Simulation summary

According to PBE, Sr2SnTiO6 in P4mm has a static k value of 44.9.
At the PBE level, InGa5P5As in P3m1 (-1% uniaxial strain along [0001]) (remark: doubtful) shows a static k value of 13.8.
At the PBEsol level, Cd2ZnS2Se in Imm2 (-3.6% uniaxial strain along [010]) (remark: doubtful) shows a static k value of 10.1.
At the r2SCAN+D3(BJ) level, 3R-tungsten disulphide (biaxial ε<sub>∥</sub> = -2.25%, (0001) plane) shows a static k value of 10.5.
When AlN (F-43m) is measured, the static permittivity is 8.07 (film, from the ellipsometric dielectric function). According to PBE, AlN (aluminum nitride) in F-43m (ε_[111] = +0.75%, uniaxial) has a static k value of 8.5.
According to LDA, MgZnO2 in P-4m2 has a static k value of 7.2.
According to r2SCAN, La<sub>2</sub>Si<sub>2</sub>O<sub>7</sub> (lanthanum disilicate) in P2<sub>1</sub>/m (biaxial ε<sub>∥</sub> = +1%, (001) plane) has a static k value of 11.1.
In experiments on unstrained SiO2 (amorphous), the static permittivity is 3.9 (298 K). According to PBEsol, SiO<sub>2</sub> (silicon dioxide) in I4<sub>1</sub>/amd ((100)-plane biaxial strain: +4.5%, cell clamped out of plane) has a static k value of 12.2.
According to PBE+D3(BJ), Ca2H2ClBr in P4mm (-3% biaxial strain in the (001) plane, other dimensions held) has a static k value of 8.2.
At the PBEsol level, rock-salt MgSe in Fm-3m (+1.5% uniaxial strain along [110]) shows a static k value of 18.1.
According to PBE, half-Heusler titanium cobalt antimonide (biaxial ε<sub>∥</sub> = +2.4%, (111) plane) has a static k value of 33.1.
In experiments on unstrained HfTiO4 (alloy, Pbcn), the static permittivity is 33 (293 K, dielectric measurement at 1 kHz). At the r2SCAN level, HfTiO<sub>4</sub> (hafnium titanate) in Pmc2<sub>1</sub> (biaxial ε<sub>∥</sub> = -0.75%, (100) plane) shows a static k value of 16.9.